Calculated properties

BaCaAu2Si2 (space group Pmm2) (-4.5% uniaxial strain along [001]) was studied in DFT-PBEsol, where its longest center-to-vertex distance in the Ca coordination polyhedron equals 3.416 Å and its mean lateral strain ε<sub>lat</sub> equals 1.901 %.

trigonal Ba<sub>6</sub>Ti<sub>5</sub>MnO<sub>18</sub> (space group P3m1, #156) was studied in DFT-r2SCAN, where its magnetization M equals 0.10 Bohr magnetons per atom.

rhombohedral Cd<sub>2</sub>SeTe (space group R3m, #160) (-3% isotropic strain within the (0001) plane) was studied in PET-OMat-S (machine-learned potential) (remark: without LO-TO splitting), where its maximum zone-center phonon frequency (no LO-TO splitting) equals 169 cm⁻¹.

Within DFT-PBEsol, a sheet of ZrSeTe is found to have an electronic density of states near the Fermi level (within about 0.2 eV) of 0.224 states/eV per atom.

Within DFT (LDA), orthorhombic MnCoPd<sub>3</sub>Pt<sub>3</sub> (space group Pmm2, #25) (sheared by +6.75% between the [010] and [100] axes) is found to have a magnetization M of 0.93 Bohr magnetons per atom.

BaSrHf2O6 (space group #123) ((001)-plane biaxial strain: +1.6%) was studied in DFT-PBE, where its average volume per atom equals 14.8 Å^3/atom.

Within DFT-PBE, CdZnSn2O6 (space group R3) (+0.5% biaxial strain in the (0001) plane) is found to have an electron effective mass m* of 0.16 m₀.

orthorhombic WFe (space group Cmmm, #65) (-3.6% isotropic strain within the (001) plane) was studied in MACE-MPA-0 (machine-learned potential), where its strain-induced change in total energy equals 55.92 meV/atom and its average in-plane normal stress (+ tensile, − compressive) equals -19.37 GPa.

hexagonal sodium bismuthide (space group P6<sub>3</sub>/mmc, #194) was studied in DFT-PBEsol (remark: without LO-TO splitting), where its maximum zone-center phonon frequency (no LO-TO splitting) equals 185 cm⁻¹.

Within DFT-PBEsol, orthorhombic Sr<sub>4</sub>ZrTi<sub>3</sub>O<sub>12</sub> (space group Pmmm, #47) is found to have a longest center-to-vertex distance in the Ti coordination polyhedron of 1.989 Å.

orthorhombic H<sub>2</sub>MnFeO<sub>4</sub> (space group Pmc2<sub>1</sub>, #26) (2 GPa) was studied in DFT-r2SCAN, where its longest center-to-vertex distance in the O coordination polyhedron equals 1.988 Å and its relative volume change equals -1.512 %.

tetragonal Hf<sub>2</sub>Ti<sub>3</sub>N<sub>5</sub> (space group I4/mmm, #139) (uniaxial [001] strain of +3.6%, laterally clamped) was studied in DFT-PBE, where its electronic density of states near the Fermi level (within about 0.2 eV) equals 0.411 states/eV per atom, its strain-induced change in total energy equals 18.95 meV/atom and its uniaxial tensile stress (negative in compression) equals 14.68 GPa.

rhombohedral Al<sub>4</sub>C<sub>2</sub>Si (space group R3m, #160) was studied in PET-MAD-S 1.6 (machine-learned potential) (remark: doubtful: it relaxed to a cell whose proportions differ from the given one's by over 8%), where its minimum optical phonon frequency ω<sub>min</sub> at the Γ point (imaginary modes negative) equals 104.8 cm⁻¹.

Within MEAM (force field), orthorhombic Mn<sub>2</sub>FeCo<sub>3</sub>Ni<sub>6</sub> (space group Pmm2, #25) is found to have a bulk modulus K of 189 GPa.

Within DFT-PBE, orthorhombic Mn<sub>2</sub>PtPd (space group Pmmm, #47) (remark: not the ground state; doubtful) is found to have a mean carrier speed at the Fermi energy of 5.721 10⁵ m/s.

Within DFT-PBE, tetragonal PbAl<sub>2</sub>ZrSe<sub>6</sub> (space group I-42m, #121) is found to have an average volume per atom of 23.1 Å^3/atom.

Within DFT (LDA), cubic Ag<sub>2</sub>CoSn (space group Fm-3m, #225) is found to have a maximum atom-resolved spin moment of 0.960 μ_B.

Within DFT (LDA), HfCs2PCl (space group #187) (remark: doubtful: it includes the strain energy of another functional's geometry) is found to have a ΔH<sub>f</sub> of -0.78 eV/atom.

SnCd2Se2Te (space group P3m1) (at 3 GPa) was studied in PW91, where its electronic density of states near the Fermi level (within about 0.2 eV) equals 0.147 states/eV per atom.

Ta (space group Im-3m) was studied in DFT-r2SCAN, where its electronic density of states near the Fermi level (within about 0.2 eV) equals 1.266 states/eV per atom, its mean carrier speed at the Fermi energy equals 6.126 10⁵ m/s, its G<sub>VRH</sub> equals 66.60 GPa, its isotropic Young's modulus in the Voigt–Reuss–Hill (VRH) scheme equals 179.9 GPa, its elastic stiffness c11 equals 272.0 GPa and its elastic stiffness c12 equals 165.1 GPa. As measured, Ta (Im-3m) has a shear modulus of 69 GPa (0 K), a Young's modulus of 190 GPa, a C11 of 260.9 GPa (single crystal, 300 K) and a C12 of 161 GPa (bcc).

trigonal selenium (-1.6% isotropic strain within the (10-10) plane) was studied in PBE+D3(BJ) (remark: without LO-TO splitting), where its maximum zone-center phonon frequency (no LO-TO splitting) equals 208 cm⁻¹. When unstrained Se (chain-structured selenium, P3121) is measured, the highest zone-centre phonon is 236 cm⁻¹ (powder, Raman spectroscopy).

Within PET-OMat-S (machine-learned potential), trigonal Cd<sub>2</sub>STe (space group P3m1, #156) (+3% isotropic strain within the (0001) plane) is found to have an average volume per atom of 32.2 Å^3/atom.

Within PET-OMAD-S (machine-learned potential), hexagonal LaYSc<sub>2</sub>O<sub>6</sub> (space group P-6m2, #187) (+2% [1-100] uniaxial strain) is found to have an average volume per atom of 14.3 Å^3/atom.

Within SevenNet-l3i5 (machine-learned potential), rhombohedral LiAlTe<sub>2</sub> (lithium aluminum telluride) (space group R-3m, #166) is found to have an elastic stiffness c44 of 13.91 GPa, an isotropic Poisson ratio (VRH) of 0.291, an isotropic aggregate V<sub>P</sub> of 3.528 km s⁻¹, an aggregate shear-wave velocity V<sub>S</sub> of 1.916 km s⁻¹ and an elastic-constant Debye temperature T<sub>D</sub> of 217.9 K.